hexagonal sodium fluoride (P63/mmc, #194) by HSE06 => volume 15 Å³ per atom; vs experimental value: NaF (Fm-3m): volume 12.49 Å³/atom (341 K, diffraction)